Simulation summary

MgZn2SSe2 (I-4m2); PET-OMat-S (machine-learned potential); average volume per atom: 23 Å^3/atom
cubic RhGa₃ (Pm3̄m, cubic); PET-OMAD-S (machine-learned potential); average volume per atom: 15 Å^3/atom [experimental value: RhGa3 (Cmc21): volume = 15.56 Å³/atom (diffraction)]
calcite-type AlBO₃; PBE; average volume per atom: 8 Å^3/atom [experimental value: volume = 7.91 Å³/atom (diffraction)]
hexagonal Ti₃Al (P6₃/mmc, hexagonal), pressurized to 3 GPa; LDA; average volume per atom: 15 Å^3/atom [experimental value: Ti3Al (P63/mmc) at ambient pressure: volume = 16.72 Å³/atom (300 K, diffraction)]
Nb2Fe2SbAs (P-4m2); LDA; average volume per atom: 16 Å^3/atom
Li2O (Fm-3m); rigid-ion Morse (force field); average volume per atom: 8 Å^3/atom [experimental value: volume = 8.19 Å³/atom (diffraction)]
Tl (P63/mmc); PBEsol (remark: doubtful); average volume per atom: 29 Å^3/atom [experimental value: volume = 28.04 Å³/atom (5 K, diffraction)]
hexagonal LiPt (P6̄m2, hexagonal); PBEsol; average volume per atom: 13 Å^3/atom [experimental value: volume = 13.62 Å³/atom (diffraction)]